Crystal	Space group	System	Functional	Result	experiment
Ti3WMo2B4	Amm2	(131) surface	r2SCAN	surface energy γ 3.2 J m⁻²	-
monoclinic CaNiSi2O6	C2/c, monoclinic	-	r2SCAN+U	incompressibility 125 GPa	bulk modulus 124 GPa (single crystal, single-crystal X-ray P-V data to 7.76 GPa)
rhombohedral Bi3ScO6	R-3, rhombohedral	-	HSE06	computed minimum direct energy gap 3.62 eV; computed band gap with SOC 3.22 eV	-
orthorhombic CaBi2Ta2O9	Cmc21, orthorhombic	-	r2SCAN	V/N 13 Å^3/atom	volume 13.21 Å³/atom (diffraction)
ZnGa2O4	R-3	-	r2SCAN	crystallographic density Dx 4.86 g/cm^3; formation energy with respect to competing phases 54 meV/atom; cohesive energy of the solid 4.60 eV atom⁻¹	ZnGa2O4 (Fd-3m): density 6.1544 g/cm³
antiperovskite Co3InN	-	-	r2SCAN	incompressibility 215 GPa	-
monoclinic In6Se7	P21/m, monoclinic	-	r2SCAN+rVV10	Debye velocity vD 2.07 km/s; highest acoustic velocity v_max over all propagation directions 3.66 km/s; minimum acoustic velocity v_min over all propagation directions 1.60 km/s; characteristic acoustic impedance of the polycrystalline material 20.9 MRayl; minimum lattice thermal conductivity at 300 K (Cahill model) 0.44 W m⁻¹ K⁻¹	-
LaAlGe	I41md	-	r2SCAN	shear modulus μ 52 GPa; modulus of elasticity in tension 127 GPa	-